{"compound": "Y4BiTe3", "space_group": "Pmmm", "method": "PET-MAD-S 1.6 (machine-learned potential)", "E − E(I4/mmm ordering) [meV atom⁻¹]": -0.072}
{"compound": "Ca2Ta2O7", "space_group": "Fd-3m", "system": "+1.6% uniaxial strain along [111]", "method": "HSE", "computed lowest direct band-gap energy E_dir [eV]": 3.746, "harmonic mean of the directional hole effective masses [m_0]": 1.705, "E(ε) − E(0) [meV atom⁻¹]": 2.782, "axial stress under uniaxial loading (tensile positive) [GPa]": 4.557}
{"compound": "tetragonal Au2NiSn", "space_group": "#123", "method": "RPA@PBEsol", "remark": "doubtful: it includes the strain energy of another functional's geometry", "formation energy from the elements [eV per atom]": -0.01}
{"compound": "orthorhombic Bi2O2S", "space_group": "#58", "system": "+1.5% biaxial strain in the (100) plane, other dimensions held", "method": "r²SCANh", "computed VBM–CBM gap [eV]": 1.82}
{"compound": "hexagonal V2GaB", "space_group": "#194", "method": "HSE", "computed VBM–CBM gap [eV]": 0.00}
{"compound": "RbNbP2O8", "space_group": "C2/m", "method": "r²SCAN", "computed lowest direct band-gap energy E_dir [eV]": 3.217}
{"compound": "hexagonal UReB3", "space_group": "#194", "system": "+1.6% uniaxial strain along [11-20]", "method": "GGA-PBEsol", "DOS near E_F (about ±0.2 eV) [states/eV per atom]": 0.720, "E(ε) − E(0) [meV atom⁻¹]": 4.751, "axial stress under uniaxial loading (tensile positive) [GPa]": 8.223}
{"compound": "monoclinic Ca4Al2Ge2AsP", "space_group": "#6", "method": "GGA-PBEsol", "computed VBM–CBM gap [eV]": 0.00}
{"compound": "triclinic SnPbCd2Br4I4", "space_group": "#2", "system": "+2.25% biaxial strain in the (100) plane", "method": "LDA", "computed lowest direct band-gap energy E_dir [eV]": 2.203}
{"compound": "monoclinic ZrTa2W8", "space_group": "#12", "method": "r²SCAN+SOC", "remark": "doubtful: it includes the strain energy of another functional's geometry", "formation energy from the elements [eV per atom]": -0.01}
{"compound": "monoclinic Cs2HfF4Br2", "space_group": "#12", "method": "GGA-PBEsol", "first-shell ⟨d⟩ at the Br site [angstrom]": 2.658}
{"compound": "monoclinic ordered Cd0.75Hg0.25Se", "space_group": "#6", "system": "-3.6% biaxial strain in the (100) plane, other dimensions held", "method": "r²SCAN", "average nearest-neighbor distance ⟨d_NN⟩ [angstrom]": 2.597, "min. Se–1NN distance [angstrom]": 2.594, "longest Se bond length in the first coordination shell [angstrom]": 2.623}
{"compound": "orthorhombic MgSc2O4", "space_group": "#64", "method": "HSE", "computed VBM–CBM gap [eV]": 5.20}
{"compound": "CaYCo2Ga", "space_group": "Imm2", "method": "GGA-PBEsol", "Debye temperature from elastic wave velocities [K]": 319.0}
{"compound": "monoclinic GaNbO4", "space_group": "#12", "system": "+0.75% uniaxial strain along [100]", "method": "HSE", "computed lowest direct band-gap energy E_dir [eV]": 5.546, "E(ε) − E(0) [meV atom⁻¹]": 0.371, "axial stress under uniaxial loading (tensile positive) [GPa]": 1.280}
{"compound": "MoN", "space_group": "Pm-3m", "method": "r²SCAN", "cell volume per atom [A^3/atom]": 11.5, "measured": "MoN (P63mc): volume 10.01 Å³/atom (diffraction)"}
{"compound": "trigonal Pb3Cu2Zn2P4", "space_group": "#164", "method": "r²SCAN", "cell volume per atom [A^3/atom]": 20.1}
{"compound": "tetragonal CS2", "space_group": "#136", "system": "at 2 GPa", "method": "HISS", "electron effective mass [m_0]": 0.84}
{"compound": "trigonal PtIr2Si2", "space_group": "#164", "method": "GGA-PBEsol", "density [g/cm^3]": 14.66, "average nearest-neighbor distance ⟨d_NN⟩ [angstrom]": 2.416, "cell length a [angstrom]": 4.000, "⟨d_NN⟩ (Pt site, 6-fold coordination) [angstrom]": 2.566}
{"compound": "monoclinic Hf2VS2Se4", "space_group": "#8", "system": "-1% biaxial strain in the (001) plane", "method": "rev-vdW-DF2", "DOS near E_F (about ±0.2 eV) [states/eV per atom]": 0.468, "spin polarization P close to the Fermi level [%]": 76.50, "largest local magnetic moment (spin contribution) [μB]": 1.127, "E(ε) − E(0) [meV atom⁻¹]": 1.669, "average of the two in-plane principal stresses (tension taken as positive) [GPa]": -1.258}
{"compound": "rhombohedral BaLi4As2", "space_group": "#166", "method": "r²SCAN+rVV10", "formation energy from the elements [eV per atom]": -0.99}
{"compound": "trigonal SrCuTeO6", "space_group": "#162", "method": "SevenNet-l3i5 (machine-learned potential)", "transverse sound velocity v_t of the polycrystalline aggregate [km s⁻¹]": 2.064, "Debye temperature from elastic wave velocities [K]": 283.4}
{"compound": "Hg2Zn5S7", "space_group": "I-4m2", "system": "-3% biaxial strain in the (001) plane", "method": "GGA-PBEsol", "harmonic mean of the directional hole effective masses [m_0]": 0.311, "E(ε) − E(0) [meV atom⁻¹]": 9.331, "average of the two in-plane principal stresses (tension taken as positive) [GPa]": -2.456}
{"compound": "rhombohedral Cu2AuSn4", "space_group": "#166", "system": "at 2.5 GPa", "method": "GGA-PBEsol", "computed VBM–CBM gap [eV]": 0.00}